Calculated properties

chromium ditelluride [Pa3̄], spins ferromagnetic
functional: revPBE
net magnetic moment: 0.77 μB/atom
experiment: CrTe2 (P-3m1): saturation moment per atom = 0.5667 μB